Compound, Symmetry, System, Theory, Remark, Result, experiment
Mg2Ag2BiSb, Imma, -, OFR2, doubtful: it includes the strain energy of another functional's geometry, energy of mixing from MgAgBi and MgAgSb in the P4/nmm structure 5.438 meV/atom, -
TiW4(110) surface, I4/m, film 19.9 angstroms in thickness, r²SCAN, -, mean distance to the nearest neighbour 2.674 Å; distance between the film's outermost nuclei 18.67 Å; shortest distance between two atoms 2.522 Å, -
CrIr5, Cmmm, -, GGA-PBEsol, without LO-TO splitting, highest zone-center phonon frequency 251 cm⁻¹, -
BaV2O6, C222, "P(O) center (site 1 of 5), substitution level 1/18", r²SCAN, -, net spin moment of the cell 1 μB; largest spin moment on one atom 0.383 μB, -
CoCu8, I4/mmm, -, MACE-MPA-0 (machine-learned potential), without LO-TO splitting, highest zone-center phonon frequency 209 cm⁻¹, -
Bi2Ti2O7(110) surface, C2/m, film 16.7 angstroms in thickness, LDA, -, electron affinity 3.99 eV, -
RuCo2Cu(100) surface, I-4m2, film 5.3 angstroms in thickness, HSE, -, density of states within about 0.2 eV of the Fermi level 0.276 states/eV per atom; spin polarisation near the Fermi level -0.20 %; largest spin moment on one atom 2.319 μB, -
A15 V3Pd, -, "Au(Pd) center, substitution level 1/8", HSE, -, density of states within about 0.4 eV of the Fermi level 0.897 states/eV per atom, -
PtPdNi2, R-3m, "(11-20) surface, 5.3 Å film", r²SCAN, -, surface energy 2.00 J/m², -
Cd2Hg2STe3, Pmm2, "Se(Te) center (site 1 of 3), substitution level 1/12", GGA-PBEsol, -, theoretical gap between filled and empty levels 0.000 eV, -
Ag4CuAl3, P2/m, -, r²SCAN, -, lattice constant a 4.871 Å; lattice constant b 2.860 Å; lattice constant c 9.048 Å; density 7.590 g/cm³; mean distance to the nearest neighbour 2.740 Å; β of the conventional cell 90.97 °, -
CdZn4Se4Te(11-20) surface, R3m, film 8.2 angstroms in thickness, PET-MAD-S 1.6 (machine-learned potential), -, surface energy 0.30 J/m², -
rock-salt SnTe(11-20) surface, -, film 8.9 angstroms in thickness, GGA-PBEsol, -, mean distance to the nearest neighbour 2.956 Å; distance between the film's outermost nuclei 6.800 Å; shortest distance between two atoms 2.955 Å, -
CeS2, Fm-3m, -, GGA-PBEsol, -, volume 22.5 Å³ per atom, CeS2 (Pnma): volume = 22.42 Å³/atom (diffraction)
Rh2ZnSn4, R-3m, "Ga substituting for Zn, 1 in 4", AM05, doubtful: it includes the strain energy of another functional's geometry, substitution energy -0.27 eV, -
PtNi2Cu3, Cm, -, HSE, doubtful: it includes the strain energy of another functional's geometry, formation energy 0.03 eV per atom, -